PBEsol gives a (001) slab of KLiCu₂Cl₄ (potassium lithium copper chloride) (I222, orthorhombic) (thickness t = 16.0 Å) a surface energy of 0.10 J m⁻². v2-sregTM predicts that a (010) slab of WInO₄ (tungsten indium oxide) (P2₁/c, monoclinic) (thickness t = 7.2 Å) has a work function φ of 5.30 eV. HSE06 predicts that melilite-type Sr₂MnGe₂O₇ has a lattice parameter a of 8.296 Å and a c lattice constant of 5.337 Å. When it is measured, a = 8.284, c = 5.31 Å (2.5 K, powder neutron diffraction). r2SCAN+rVV10 gives the (100) surface of ZrMnGe (I4/mmm) (11.3 Å film) a work function φ of 4.18 eV. BEEF-vdW predicts that the (100) surface of Be4B (P4/nmm) (8.3 Å film) has an electronic DOS in a window of about ±0.2 eV centered on the Fermi energy of 0.185 states/eV per atom. PBEsol+DMFT gives a Mn_Sc× center in Sc-Mn-Pt compound Sc₂MnPt₉ (P4/mmm, tetragonal) (simulation box of 24 atoms) a largest screened d-shell local moment in the paramagnetic phase of 4.038 μB and a largest unscreened (instantaneous) d-shell local moment of 4.134 μB. PBEsol predicts that PrPd₂Si₂ (praseodymium palladium silicide) (I4/mmm, tetragonal) (remark: not the ground state) has a largest local magnetic moment (spin contribution) of 1.942 μB. PBEsol+DMFT predicts that a (100) slab of Fe-Pd-Ni compound FePdNi₄ (C2/m, monoclinic) (thickness t = 7.5 Å) has a computed band-gap energy of 0.00 eV. r2SCAN+rVV10 predicts that a Cu_Sn center in SnO (tin oxide) (Pca2₁, orthorhombic) (site fraction 1/16) has a lattice parameter a of 5.354 Å, a lattice constant b of 5.508 Å, a c lattice constant of 5.191 Å, an average distance from the dopant site to its 3 nearest neighbors of 1.886 Å and a relative change in mean atomic volume of 0.580 %. HSE06 predicts that an Au_Fe center in L12 FePd₃ (site fraction 1/8) has an electronic DOS in a window of about ±0.4 eV centered on the Fermi energy of 0.404 states/eV per atom, a spin polarization around the Fermi energy of -33.35 %, a total spin moment per cell of 32.97 μB and a largest local magnetic moment (spin contribution) of 3.841 μB. r²SCAN predicts that a Sb_Se center (site 4 of 4) in MgPb₇Se₈ (magnesium lead selenide) (C2/m, monoclinic) (6.25% Sb-doped) has a lattice parameter a of 28.42 Å, a lattice constant b of 4.283 Å, a c lattice constant of 7.529 Å, an average distance from the dopant site to its 6 nearest neighbors of 3.065 Å and a relative change in mean atomic volume of 0.398 %. HSE06 predicts that a v_Sn× center (8-fold site) in Hf-Sn compound Hf₅Sn₄ (P6₃/mcm, hexagonal) (simulation box of 36 atoms) has an electronic DOS in a window of about ±0.4 eV centered on the Fermi energy of 0.414 states/eV per atom. r²SCAN predicts that a neutral Sb interstitial in Ba2AuSb (P4/mmm) (32-atom cell, from the pure elements) (remark: doubtful) has a formation energy of 0.37 eV. r²SCAN gives a (110) slab of Y-Pd-Cu compound Y₅PdCu₄ (P4/mmm, tetragonal) (thickness t = 9.7 Å) a surface energy of 1.16 J m⁻². r²SCAN gives a (110) slab of Ca-Mg-Ag-Ga compound CaMgAgGa (F4̄3m, cubic) (thickness t = 9.8 Å) (remark: doubtful) an electronic DOS in a window of about ±0.2 eV centered on the Fermi energy of 0.347 states/eV per atom. r²SCAN gives the Au-Sn compound Au₃Sn (Cmcm, orthorhombic) an E_form of -0.01 eV atom⁻¹. HSE06 predicts that the (100) surface of La6ZnIn (I4/mmm) (7.9 Å film) has a work function φ of 2.90 eV. r²SCAN predicts that a Pb_Bi center (8-fold site) in Bi3 Br1 O4 (P4/mmm, tetragonal) (site fraction 1/12) has a computed largest gap near EF of 0.482 eV and a computed HOMO-LUMO gap of 0.398 eV. PBEsol predicts that a P_Se center in rock salt SnSe (Fm3̄m, cubic) (site fraction 1/16) (remark: doubtful) has a substitution energy E_sub of 0.95 eV. r²SCAN predicts that a (112̄0) slab of TiNbAlN (titanium niobium aluminum nitride) (P6̄m2, hexagonal) (thickness t = 7.5 Å) has an electronic DOS in a window of about ±0.2 eV centered on the Fermi energy of 0.647 states/eV per atom. r²SCAN predicts that Pb substituting for Sn (site 2 of 3) in LuMn6Sn6 (P6/mmm) (1 in 18) has a substitution energy E_sub of 0.41 eV. vdW-DF-C09 gives a (110) slab of Rh-Co compound Rh₄Co (I4/m, tetragonal) (thickness t = 8.3 Å) an electronic DOS in a window of about ±0.2 eV centered on the Fermi energy of 1.903 states/eV per atom, a spin polarization around the Fermi energy of -13.75 % and a largest local magnetic moment (spin contribution) of 1.668 μB. LDA gives the Ag-Cu compound Ag₉Cu (P4/m, tetragonal) an electronic DOS in a window of about ±0.2 eV centered on the Fermi energy of 0.264 states/eV per atom. r²SCAN predicts that a Bi_Si center in Sb4 Si1 Te7 (P3̄m1, trigonal) (site fraction 1/4) (remark: doubtful: it includes the strain energy of another functional's geometry) has a substitution energy E_sub of -0.35 eV. PBEsol gives a Sn_Cr center (site 1 of 2) in CaCr₂HfO₆ (calcium chromium hafnium oxide) (R3, rhombohedral) (site fraction 1/8) a total spin moment per cell of 4 μB and a largest local magnetic moment (spin contribution) of 2.562 μB. PBEsol gives Al4 As5 Sc2 Se1 (C2, monoclinic) a bulk modulus B0 of 86 GPa. r²SCAN gives a (010) slab of La₃Mn₂N₅ (lanthanum manganese nitride) (Immm, orthorhombic) (thickness t = 7.5 Å) (remark: not the ground state) an electronic DOS in a window of about ±0.2 eV centered on the Fermi energy of 0.179 states/eV per atom, a spin polarization around the Fermi energy of 34.72 % and a largest local magnetic moment (spin contribution) of 2.937 μB. PBEsol predicts that ZrNiSi (zirconium nickel silicide) (P4/nmm, tetragonal) has an electronic DOS in a window of about ±0.2 eV centered on the Fermi energy of 0.588 states/eV per atom, a Hill-averaged shear modulus GH of 95.70 GPa, an aggregate Young's modulus Y (VRH) of 241.6 GPa, an elastic stiffness coefficient c11 of 271.2 GPa, an elastic stiffness coefficient c12 of 100.7 GPa and an elastic stiffness coefficient c13 of 119.0 GPa. WC predicts that Ge substituting for As (site 1 of 2) in Ga4As3Bi (Amm2) (16.7% Ge) has a computed HOMO-LUMO gap of 0.000 eV. PBEsol gives a v_Sn× center (site 2 of 3) in Sr-In-Rh-Sn compound Sr₂InRh₃Sn₄ (P4̄m2, tetragonal) (simulation box of 30 atoms) an electronic DOS in a window of about ±0.4 eV centered on the Fermi energy of 0.609 states/eV per atom. HSE06 gives Bi2Se3O10 (C2/c) a lattice parameter a of 16.17 Å, a lattice constant b of 7.739 Å, a c lattice constant of 8.102 Å and a cell angle beta (conventional cell) of 112.7 °. Experiment gives Bi2Se3O10 (C2/c) b = 7.438 Å (single crystal, 173 K, single-crystal X-ray diffraction, on the paper's own axes). HSE06 gives a (100) thin film of YAuCuSi₂ (yttrium gold copper silicide) (about 10 Å thick, with cadmium in place of the outermost gold) an electronic DOS in a window of about ±0.2 eV centered on the Fermi energy of 0.378 states/eV per atom.